O3-sodium cobalt oxide
functional: PBEsol
remark: doubtful
mean high-frequency relative permittivity: 8.171
long-wavelength index of refraction (isotropic average): 2.858

Ge3Si3N8 (Cc)
functional: PBE
remark: doubtful
directional harmonic mean hole mass ⟨1/mh*⟩⁻¹: 1.512 m0

WMo3Se2Te6 (Cm), -1% uniaxial strain along [010]
functional: rev-vdW-DF2
V/N: 24.1 Å³ per atom

Ba₂TiPbO₆ (No. 38)
functional: MACE-MPA-0+D3(BJ) (machine-learned potential)
lowest Γ-point phonon frequency excluding acoustic modes (imaginary reported as negative): 76.84 1/cm

KSrCO₃F (No. 187)
functional: PET-MAD-S 1.6 (machine-learned potential)
V/N: 16.0 Å³ per atom
experiment: volume = 16.07 Å³/atom (293 K, diffraction)

zinc-blende gallium antimonide, +1% uniaxial strain along [001]
functional: PBE
computed bandgap: 0.00 eV
experiment: unstrained GaSb (zinc blende, F-43m): band gap = 0.81 eV (0 K, temperature-dependent photoluminescence)

Au₃PS₄ (No. 31), on the lattice of Ag3PS4
functional: HSE06
computed bandgap: 1.60 eV

TiMn₂As (No. 141)
functional: PBE
V/N: 13.3 Å³ per atom